B3LYP run on Ag₂MoI₄O₁₄ in C2/c finished: V/N = 16.6 Å3/atom; vs lab value: volume 14.80 Å³/atom (293 K, diffraction)
OFR2 run on Ru2TiGe in Fm-3m finished: V/N = 13.6 Å3/atom
PET-OMat (a learned potential that was trained on PBE), at its own relaxed structure and not DFT's run on cubic Laves phase TmPt₂ finished: V/N = 18.6 Å3/atom; vs lab value: volume 17.97 Å³/atom (diffraction)
r2SCAN run on tetragonal Mn₂Sb in P4/nmm finished: V/N = 18.8 Å3/atom; vs lab value: volume 18.17 Å³/atom (diffraction)
rev-vdW-DF2 run on η-carbide-type Ti₄Ni₂O finished: V/N = 12.7 Å3/atom; vs lab value: volume 12.98 Å³/atom (diffraction)
PBE run on CdI2-type MgI₂ finished: V/N = 40.1 Å3/atom; vs lab value: volume 34.18 Å³/atom (150 K, diffraction)
HSE06 run on Ni3Sn4 in C2/m finished: V/N = 17.6 Å3/atom; vs lab value: volume 17.86 Å³/atom (diffraction)
RPBE run on L12 YPt₃ in Pm3̄m finished: V/N = 17.9 Å3/atom; vs lab value: volume 16.84 Å³/atom (diffraction)